Computed values

We ran PBEsol on Al$_4$BSb$_5$ in R3m (remark: without LO-TO splitting) and found that its highest zone-center phonon frequency is 543 cm-1. We ran PET-OMat-S (machine-learned potential) on Y$_2$NiAg in Amm2 (with the lattice vectors of Y$_2$PtAg) (remark: without LO-TO splitting) and found that its highest zone-center phonon frequency is 169 cm-1. When CdMgSSe in Cm is calculated with PET-OMat-S (machine-learned potential) (remark: without LO-TO splitting), the highest zone-center phonon frequency is 309 cm-1. When HfTiNbGa in P4mm is calculated with PBEsol (remark: without LO-TO splitting), the highest zone-center phonon frequency is 249 cm-1. We ran PBEsol on ZrSnO4 in I-4m2 (+0.8% biaxial strain in the (001) plane) (remark: without LO-TO splitting) and found that its highest zone-center phonon frequency is 675 cm-1. When LaLuZrGa$_2$ in I$\bar{4}$m2 is calculated with r2SCAN (remark: without LO-TO splitting), the highest zone-center phonon frequency is 207 cm-1. We ran PBEsol on ordered Cd$_{0.25}$Zn$_{0.75}$Se$_{0.75}$Te$_{0.25}$ in Pmm2 (under uniaxial strain of +1.2% in the [010] direction) (remark: without LO-TO splitting) and found that its highest zone-center phonon frequency is 217 cm-1. We ran rVV10 on Sn$_2$ZrSe$_6$ in R$\bar{3}$ (biaxially strained by -3.6% in the (0001) plane, cell otherwise fixed) (remark: without LO-TO splitting) and found that its highest zone-center phonon frequency is 242 cm-1. We ran PET-MAD-S 1.6 (machine-learned potential) on ordered In$_{0.75}$Al$_{0.25}$As in Pm (remark: without LO-TO splitting) and found that its highest zone-center phonon frequency is 337 cm-1. When ordered AlP$_{0.6}$As$_{0.4}$ in Cm (under an applied pressure of 2 GPa) is calculated with r2SCAN (remark: without LO-TO splitting), the highest zone-center phonon frequency is 449 cm-1. We ran PET-OMat-S (machine-learned potential) on Nb2FePtSn2 in I-42d (+3% biaxial strain in the (100) plane, other dimensions held) (remark: without LO-TO splitting) and found that its highest zone-center phonon frequency is 236 cm-1. We ran PET-MAD-S 1.6 (machine-learned potential) on cubic KPN2 in No. 227 (remark: without LO-TO splitting) and found that its highest zone-center phonon frequency is 1324 cm-1. We ran r2SCAN on SrCuFeB2 in I-4m2 (remark: without LO-TO splitting) and found that its highest zone-center phonon frequency is 620 cm-1. When orthorhombic ZnSrBaP2 in No. 36 is calculated with HSE06 (remark: without LO-TO splitting), the highest zone-center phonon frequency is 276 cm-1. When Y$_4$NbV$_3$Si$_4$ in I$\bar{4}$2m is calculated with SevenNet-l3i5 (machine-learned potential) (remark: without LO-TO splitting), the highest zone-center phonon frequency is 340 cm-1. We ran r2SCAN on vanadium aluminum carbide MAX phase in P6$_3$/mmc (under uniaxial strain of -2% in the [11$\bar{2}$0] direction) (remark: without LO-TO splitting) and found that its highest zone-center phonon frequency is 721 cm-1. When ordered Ta$_{1.5}$Nb$_{2.5}$Au in Amm2 (under an applied pressure of 4 GPa) is calculated with PET-MAD-S 1.6 (machine-learned potential) (remark: without LO-TO splitting), the highest zone-center phonon frequency is 212 cm-1. When AgLiSn2Br6 in R3 is calculated with r2SCAN (remark: without LO-TO splitting), the highest zone-center phonon frequency is 213 cm-1. We ran r2SCAN+D3(BJ) on ZrS3 in P21/m (-1% uniaxial strain along [100]) (remark: without LO-TO splitting) and found that its highest zone-center phonon frequency is 539 cm-1. In experiments on unstrained ZrS3 (monoclinic ZrS3 type, P21/m), the highest zone-centre phonon is 527 cm⁻¹ (Raman spectroscopy). When Sn$_2$Cd$_3$SSe$_4$ in R3m is calculated with PET-OMat-S (machine-learned potential) (remark: without LO-TO splitting), the highest zone-center phonon frequency is 188 cm-1. We ran MACE-MPA-0+D3(BJ) (machine-learned potential) on CdAl2S4 in R-3m (remark: without LO-TO splitting) and found that its highest zone-center phonon frequency is 560 cm-1. In experiments on CdAl2S4 (I-4), the highest zone-centre phonon is 447 cm⁻¹ (at room temperature, by Raman scattering, on a single crystal). When ordered LiInSe$_{1.5}$Te$_{0.5}$ in C2 is calculated with r2SCAN+D3(BJ)-ATM (remark: without LO-TO splitting), the highest zone-center phonon frequency is 351 cm-1. When RhPt$_2$ in P$\bar{3}$m1 is calculated with PET-OMAD-S (machine-learned potential) (remark: without LO-TO splitting), the highest zone-center phonon frequency is 201 cm-1. When CrSbF$_6$ in R$\bar{3}$ is calculated with PBEsol (remark: without LO-TO splitting), the highest zone-center phonon frequency is 556 cm-1. When Be$_4$CdTe$_5$ in I$\bar{4}$m2 (under uniaxial strain of +1.6% in the [001] direction) is calculated with r2SCAN (remark: without LO-TO splitting), the highest zone-center phonon frequency is 511 cm-1. When GaSbO$_3$ in R3m is calculated with MACE-MPA-0 (machine-learned potential) (remark: without LO-TO splitting), the highest zone-center phonon frequency is 642 cm-1. When CdCoNiPb in F$\bar{4}$3m (with the lattice vectors of CdRhNiPb) is calculated with HSE06 (remark: without LO-TO splitting), the highest zone-center phonon frequency is 165 cm-1. When tetragonal SrCuO$_2$ (under biaxial strain of -1.6% in the (001) plane) is calculated with HSE06 (remark: without LO-TO splitting), the highest zone-center phonon frequency is 570 cm-1. As measured, unstrained SrCuO2 (Cmcm) has a highest zone-centre phonon of 580 cm⁻¹ (single crystal, polarized far-infrared reflectivity fit). We ran r2SCAN on ordered ZnS$_{0.6}$Se$_{0.2}$Te$_{0.2}$ in R3m (under biaxial strain of +1.5% in the (10$\bar{1}$0) plane) (remark: without LO-TO splitting) and found that its highest zone-center phonon frequency is 325 cm-1. When Ag$_2$CuGaF$_6$ in C2/m is calculated with PBEsol (remark: without LO-TO splitting), the highest zone-center phonon frequency is 581 cm-1. We ran vdW-DF3-opt2 on α-carbon monoxide in P2$_1$3 (under an applied pressure of 1.5 GPa) (remark: without LO-TO splitting) and found that its highest zone-center phonon frequency is 2119 cm-1. Experiment gives CO (P213) at ambient pressure a highest zone-centre phonon of 2139 cm⁻¹ (Raman scattering). We ran SevenNet-l3i5 (machine-learned potential) on LaCuGa in C2/m (remark: without LO-TO splitting) and found that its highest zone-center phonon frequency is 174 cm-1.